Computed values

crystal  theory  remark  result  measured
B1 table salt  r²SCAN+D3  of the electrons alone, at long wavelengths  refractive index n 1.56; linear birefringence 0.000  refractive index 1.5443 (halite, at 589 nm, 291 K)
tetragonal CsPb2Br5  r²SCAN+rVV10  -  bulk modulus K 19 GPa  bulk modulus 11.5 GPa (tetragonal layered, high-pressure diffraction)